DFT results

At the PBEsol level, WCo2Si (Fm-3m, No. 225) shows a D(E) averaged from about 0.2 eV below to about 0.2 eV above EF of 1.409 states/eV per atom, a mean Fermi velocity ⟨vF⟩ of 2.011 10⁵ m/s, a spin polarisation near the Fermi level of -47.31 % and a largest local magnetic moment (spin contribution) of 0.394 μ_B.
At the MEAM (force field) level, MnFe2Ni9 (Cmmm, No. 65) (+1.5% equibiaxial strain in (100)) shows an atomic volume of 11.5 Å³/atom.
According to rev-vdW-DF2, TaMoSe2Te2 (P3m1) (-1.2% biaxial strain in the (0001) plane) has a D(E) averaged from about 0.2 eV below to about 0.2 eV above EF of 0.551 states/eV per atom, a ΔE vs. the undeformed cell of 4.035 meV atom⁻¹ and a mean in-plane normal stress in the tension-positive convention of -2.139 GPa.
According to PBE+D3(BJ), In2SeS (P-6m2, No. 187) has a calculated energy band gap of 0.40 eV.
At the LAK level, TiTaW2 (P-3m1, No. 164) (uniaxial strain ε = +1% along [11-20]) shows an atomic volume of 17.1 Å³/atom.
According to AM05, PtTe2 (P-3m1) (-1.5% biaxial strain in the (10-10) plane) has a D(E) averaged from about 0.2 eV below to about 0.2 eV above EF of 0.416 states/eV per atom and a mean Fermi velocity ⟨vF⟩ of 5.458 10⁵ m/s.
According to GW (G₀W₀@PBE), zinc blende AlAs (F-43m, No. 216) (uniaxial strain ε = +1.5% along [111]) has a calculated direct gap Eg,dir of 2.805 eV. As measured, unstrained AlAs (F-43m) has a smallest direct gap of 3.02 eV (at room temperature).
At the PBEsol level, Mn3Sn (P63/mmc) (+0.8% biaxial strain in the (0001) plane) (remark: doubtful) shows a D(E) averaged from about 0.2 eV below to about 0.2 eV above EF of 0.975 states/eV per atom and a spin polarisation near the Fermi level of 15.57 %.
According to PET-OMAD-S (machine-learned potential), Co3NiSi8 (Pmmm, No. 47) (+3% equibiaxial strain in (001)) has an atomic volume of 13.0 Å³/atom.
At the PBEsol level, La2YAl3O9 (Cmmm, No. 65) shows a calculated direct gap Eg,dir of 3.418 eV.
At the rigid-ion Morse (force field) level, MgZn7O8 (Pm, No. 6) (uniaxial ε_[001] = -1.5%, ε⊥ = 0) shows a ΔE vs. the undeformed cell of 1.721 meV atom⁻¹ and a longitudinal stress in uniaxial tension (+) or compression (−) of -3.175 GPa.
According to LDA, trigonal Se (P3221) has an atomic volume of 22.8 Å³/atom. In the lab, it shows a volume of 27.10 Å³/atom (diffraction).
According to rev-vdW-DF2, SnMoS4 (P-3m1, No. 164) has a D(E) averaged from about 0.2 eV below to about 0.2 eV above EF of 0.237 states/eV per atom.
At the PBEsol level, Hf2ZrNbO8 (P-4m2, No. 115) (remark: doubtful) shows a D(E) averaged from about 0.4 eV below to about 0.4 eV above EF of 0.260 states/eV per atom.
According to PBEsol, BiTaO4 (Cmmm, No. 65) has an enthalpy of formation of -2.10 eV atom⁻¹.
According to PBE+D3(BJ), Sb4S3Se3 (Pm, No. 6) (+1.2% equibiaxial strain in (001)) has a lattice parameter a of 11.26 angstrom, a cell parameter along the b axis of 3.962 angstrom, a cell length c of 11.28 angstrom, a theoretical density of 5.412 g cm⁻³, an average nearest-neighbor distance ⟨dNN⟩ of 2.608 angstrom and a smallest first-neighbour distance of antimony of 2.492 angstrom.